Calculated properties

B2 CoFe, neutral cobalt vacancy defect, 32-atom cell, Fe-rich growth conditions; PET-OMat-S (machine-learned potential); E_f: 1.5 eV
(1 0 0) Li₂EuGeS₄ surface (I4̄2m), thickness t = 9.7 Å; HSE06; magnetization M: 0.9 μ_B/atom
Pd₂NiZn (Fm3̄m); r2SCAN; D(E) averaged from about 0.4 eV below to about 0.4 eV above E_F: 0.749 states/eV per atom; electron spin polarization in an energy window around E_F: -71.19 %; largest local magnetic moment (spin contribution): 0.829 μ_B
Ga2Al4P3As3 (P3m1), Si substituting for Ga (site 1 of 2), 1 in 8; PBEsol; calculated gap between the highest occupied and lowest unoccupied levels: 0.000 eV
Ca₂Pt₃Cu (R3̄m); SCAN+rVV10; calculated bandgap energy: 0.0 eV
Li₂TeI₆ (R3̄), 2D form, 1L nanosheet; r2SCAN+rVV10+SOC; electron effective mass m*: 1.50 m0
NiPt (P2/m); PBEsol; D(E) averaged from about 0.4 eV below to about 0.4 eV above E_F: 1.490 states/eV per atom; electron spin polarization in an energy window around E_F: -39.07 %; largest local magnetic moment (spin contribution): 0.745 μ_B [experimental value: Ni0.5Pt0.5 (alloy, Fm-3m): ordered moment 0.28 μB (for Ni, magnetic diffuse neutron scattering)]
La2RhPtP2 (P3m1), neutral Rh vacancy, 54-atom cell, from the pure elements; HSE06 (remark: doubtful: it includes the strain energy of another functional's geometry); E_f: 1.3 eV
wurtzite magnesium telluride; HSE06; calculated largest eigenvalue gap in the neighborhood of the Fermi level: 3.353 eV; calculated gap between the highest occupied and lowest unoccupied levels: 3.353 eV [experimental value: band gap 3.49 eV (β, wurtzite, direct)]
(0 1 0) double perovskite Ca₂CoTeO₆ surface, thickness t = 8.4 Å; rMS-RPBEl (remark: doubtful: it includes the strain energy of another functional's geometry); surface formation energy: 0.9 J m⁻²
Cu₂CdSiS₄ (Pmn2₁); DD-RSH-CAM; calculated largest eigenvalue gap in the neighborhood of the Fermi level: 2.960 eV; calculated gap between the highest occupied and lowest unoccupied levels: 2.960 eV [experimental value: band gap 2.45 eV (orthorhombic)]
(112̄0) Rb₂KAt₃ surface (P3̄m1), thickness t = 7.8 Å; r2SCAN; calculated bandgap energy: 3.3 eV
In₃Ga₃PAs₅ (Pm); r2SCAN; cell parameter a: 5.862 Å; lattice constant b: 4.133 Å; lattice parameter c: 12.40 Å
(0 1 0) Na₂AuCoO₄ surface (Amm2), thickness t = 3.6 Å; r2SCAN (remark: not the ground state); surface formation energy: 0.3 J m⁻²
Sc₂MnPd₉ (P4/mmm), hafnium at the scandium position, 1 in every 4 substituted; r2SCAN; substitution energy: -0.2 eV
Ti₅Al₁₁ (P4mm), neutral titanium vacancy defect (site 4 of 5), supercell size: 32 atoms; HSE06; D(E) averaged from about 0.4 eV below to about 0.4 eV above E_F: 0.312 states/eV per atom
MgGa₂ (I4/mmm); PBEsol; D(E) averaged from about 0.4 eV below to about 0.4 eV above E_F: 0.396 states/eV per atom
(1 0 0) La₂Sc₂Sb₂P surface (I4/mmm), thickness t = 12.0 Å; HSE06; vacuum work function: 3.2 eV
Hf₂IrSi₂ (C2/m), zinc at the silicon position, 1 in every 12 substituted; MACE-MPA-0 (machine-learned potential); substitution energy: 1.1 eV
MgTiRh₄Zn₂ (P4/mmm), cadmium at the zinc position (site 1 of 2), 1 in every 8 substituted; vdW-DF2; D(E) averaged from about 0.4 eV below to about 0.4 eV above E_F: 0.425 states/eV per atom
Sr₂LaSbO₆ (P2₁/c), neutral antisite lanthanum on the strontium sublattice, 40-site supercell, all Δμ = 0 relative to the elemental phases; SevenNet-0 (machine-learned potential); E_f: -1.0 eV
Hf₂TiNbN₄ (I4̄m2), neutral hafnium vacancy defect (site 1 of 2), supercell size: 32 atoms; HSE06; D(E) averaged from about 0.4 eV below to about 0.4 eV above E_F: 0.306 states/eV per atom
Li2BaCd2Ge2 (R-3m); r2SCAN; atomic volume: 23 Å³ per atom
Cu₂Cr₃SbS₈ (R3̄m), iron at the copper position, 1 in every 4 substituted; LDA (remark: doubtful: it includes the strain energy of another functional's geometry); substitution energy: 0.8 eV